DFT results

compound  symmetry  case  method  remark  result  observed
Al2YLaS6  #155  -1.2% (0001) biaxial strain  GGA-PBEsol  -  theoretical minimum direct band gap 1.353 eV  -
tetragonal hafnium dioxide  -  -1% (110) biaxial strain  WC  -  lowest zone-centre optic mode frequency (negative when imaginary) 100.8 1/cm  -
Bi2Au3  #164  -  SevenNet-0 (machine-learned potential)  without LO-TO splitting  highest optical phonon frequency at Γ 106 1/cm  -
GeScBiTe4  I-4m2  +3% uniaxial strain along [001]  GGA-PBEsol  -  theoretical electronic band gap 0.00 eV  -
beta-Si3N4  P63/m  at 3 GPa  r²SCAN  -  orientationally averaged effective hole mass (harmonic average) 1.009 m_0  -
CsRbTiBr3I3  C2  -  GGA-PBEsol  doubtful  average electron effective mass 1.33 m_0  -
Nb2CGe  #194  constrained to the Nb2CIn lattice  r²SCAN  -  average nearest-neighbor distance 2.413 Å; mean bond length between the Ge site and its 12 nearest neighbours 3.091 Å  -
indium monosulfide (InS)  #160  constrained to the InSe lattice  PBE+D4  without LO-TO splitting  highest optical phonon frequency at Γ 259 1/cm  unstrained InS (Pnnm): highest zone-centre phonon = 317.6 cm⁻¹ (single crystal, 300 K, Raman scattering)